DFT-r2SCAN predicts that WK2OCl5 in No. 107 has a mean atomic volume of 25.5 Å3/atom.

DFT-r2SCAN gives WMoO4 in No. 123 a mean atomic volume of 10.0 Å3/atom.

DFT-PBEsol predicts that ZnNiY2Si2 in No. 25 has a mean atomic volume of 18.4 Å3/atom.

DFT-PBEsol gives InPt2Zn in No. 25 a mean atomic volume of 15.8 Å3/atom.

PET-OMat-S (machine-learned potential) gives Mn3FeAu2C2 in Pm a mean atomic volume of 11.9 Å3/atom.

DFT-HSE06 gives GaMoTi2 in No. 123 a mean atomic volume of 15.7 Å3/atom.

r2SCAN+D4 gives Ga5N3As2 in No. 160 (pressure: 7.5 GPa) a mean atomic volume of 14.4 Å3/atom.

MACE-MPA-0 (machine-learned potential) gives LaNbO4 in I41/a a mean atomic volume of 14.5 Å3/atom. Measurements on LaNbO4 (C2/c) find a volume of 13.85 Å³/atom (diffraction).

DFT-PBEsol gives SnGe2SiO8 in Cmmm a mean atomic volume of 9.7 Å3/atom.

DFT (LDA) predicts that ZnMgO2 in No. 115 ((001) plane strained biaxially by -3%) has a mean atomic volume of 11.3 Å3/atom.

BEEF-vdW predicts that GaAuS2 in No. 122 has a mean atomic volume of 22.3 Å3/atom.

r2SCAN+SOC predicts that W2SiGe in No. 10 has a mean atomic volume of 14.9 Å3/atom.